Compound  Symmetry  System  experiment  Theory  Remark  Result
titanium copper telluride (Ti6CuTe2)  P-62m  (10-10) slab, 12.2 Å film  -  LDA  -  work function 3.7 eV
CaPS3  P21/c  C_P, 1 in 8  -  r²SCAN  -  net spin moment of the cell 1 μB; largest spin moment on one atom 0.220 μB
BaPt2As2  I4/mmm  neutral Pt vacancy, 25-atom cell  -  HSE  -  density of states within about 0.4 eV of the Fermi level 0.326 states/eV per atom
copper zirconium telluride (Cu2ZrTe3)  C2/m  Bi_Te (next to 2 Cu and 2 Zr), 1 in 12  -  LDA  -  density of states within about 0.4 eV of the Fermi level 0.260 states/eV per atom
Nb4GaC2P  P-6m2  Sn substituting for Ga, 1 in 4  -  HSE  doubtful: it includes the strain energy of another functional's geometry  substitution energy 0.4 eV
orthorhombic Sb2Se3  Pnma  -  volume = 26.92 Å³/atom (diffraction)  PET-MAD-S 1.6+D3(BJ) (machine-learned potential)  -  volume 28 Å³/atom
indium gallium aluminum antimonide (In2Ga3Al3Sb8)  P1  Te_Sb (site 6 of 8), 1 in 16  -  HSE  -  calculated gap between filled and empty levels 0.000 eV
titanium tin nitride (Ti2SnN)  P63/mmc  (11-20) slab, 7.8 Å film  -  PET-OMAD-S (machine-learned potential)  -  surface energy 1.7 J/m2
niobium palladium germanide (NbPdGe)  P-62m  neutral Pd_Ge (next to 6 Nb and 3 Pd), 27-atom cell  -  GGA-PBEsol  -  density of states within about 0.4 eV of the Fermi level 0.700 states/eV per atom
magnesium titanium nitride (MgTi4N5)  Immm  neutral N_i, 50-atom cell  -  HSE  -  density of states within about 0.4 eV of the Fermi level 0.221 states/eV per atom
VCo3Ni4 intermetallic  I4/mmm  (100) slab, 6.9 Å film  -  r²SCAN  doubtful  surface energy 2.6 J/m2
YAuBi2 intermetallic  -  (101) slab, about 8 Å thick ({112} on the underlying tetragonal axes), with Sn for the outermost Bi  -  r²SCAN  doubtful: this method may have relaxed the cell to another structure than the given one  density of states within about 0.2 eV of the Fermi level 0.371 states/eV per atom